First-principles data

GeHfO$_8$Zr$_2$ [I$\bar{4}$, tetragonal] was studied in DFT (PBEsol), where its volume equals 10.8 Å³/atom.
Within PBE0, an antimony atom occupying a ruthenium lattice site ($\mathrm{Sb_{Ru}}$) in KLaO$_6$Ru$_2$ [Amm2, orthorhombic] (1-in-6 replacement) (remark: doubtful) is found to have a net spin moment of the cell of 1 μB.
Within PBE+D3(BJ), the (010) surface of orthorhombic MgSiN2 [Pna21] (13.0 Å film) is found to have a calculated smallest direct gap of 3.241 eV. Experimentally, MgSiN2 (Pna21) has a smallest direct gap of 6.35 eV (film, optical transmittance).
Within DFT (PBEsol), neutral interstitial tantalum ($\mathrm{Ta_{i}}$) in Hf$_2$O$_8$TaZr [Amm2, orthorhombic] (24-atom supercell) (remark: doubtful) is found to have a density of states within about 0.4 eV of the Fermi level of 0.282 states/eV per atom.
Within DFT (PBEsol), a 2D sheet of BiS$_3$Sb$_3$Te$_3$ (remark: doubtful) is found to have an ionization energy of 5.30 eV.
Within MACE-MPA-0+D3(BJ) (machine-learned potential), LaO$_8$Si$_2$Ta [I$\bar{4}$m2, tetragonal] is found to have a volume of 11.9 Å³/atom.
A mercury atom occupying a silver lattice site ($\mathrm{Hg_{Ag}}$) in 3R-silver chromite (1-in-7 replacement) was studied in DFT (PBE) (remark: not the ground state), where its net spin moment of the cell equals 20 μB and its largest spin moment on one atom equals 2.799 μB.
Within DFT (PBEsol), a neutral vacant sulfur site ($\mathrm{Va_{S}}$) in a sheet of ordered InSe$_{0.5}$S$_{0.5}$ (36-atom supercell) (remark: doubtful) is found to have an ionization energy of 5.75 eV.
Within DFT-LDA, the (111) surface of La2MnGa6 [Fm-3m] (5.1 Å film) is found to have a net moment of 0.20 μB/atom.
L12 AuCu$_3$(111) [Pm$\bar{3}$m, cubic] (6.5 Å thin film) was studied in EAM (force field), where its surface energy equals 1.32 J/m2.
Al$_3$GaIn$_2$O$_{12}$Y$_2$ [R3, rhombohedral] was studied in DFT (PBE), where its mean electron mass equals 0.35 m_e.
Within DFT (PBEsol), a neutral Si vacancy in SrAg2Si2 [I4/mmm] (25-atom cell) is found to have a density of states within about 0.4 eV of the Fermi level of 0.353 states/eV per atom.
GeLi$_4$O$_6$Si(010) [Cm, monoclinic] (14.2 Å thin film) was studied in HSE06@PBE, where its calculated band gap equals 5.96 eV.
Within DFT (PBEsol), the (010) surface of In4AlSb5 [Cm] (4.6 Å film) is found to have an ionization energy of 4.88 eV.
Within DFT-LDA, Se substituting for F in BaCaF2Cl2 [P4mm] (1 in 8) is found to have a net spin moment of the cell of 1 μB and a largest spin moment on one atom of 0.444 μB.
Within DFT (PBEsol), Ge$_3$Pd$_5$Pt(010) [Amm2, orthorhombic] (11.5 Å thin film) is found to have a density of states within about 0.2 eV of the Fermi level of 0.297 states/eV per atom.